DFT results

TlRhS2 in R-3m was studied in r2SCAN+rVV10, where its volume equals 19.9 Å3/atom.

Within r2SCAN, Sr2CaAl2As2P2 in C2/c, monoclinic is found to have a volume of 24.8 Å3/atom.

Within rev-vdW-DF2, YSnF7 in P21, monoclinic is found to have a volume of 14.9 Å3/atom. When it is measured, the volume is 14.43 Å³/atom (293 K, diffraction).

Within r2SCAN+rVV10, Rb2GdScO4 in P2/m, monoclinic is found to have a volume of 16.0 Å3/atom.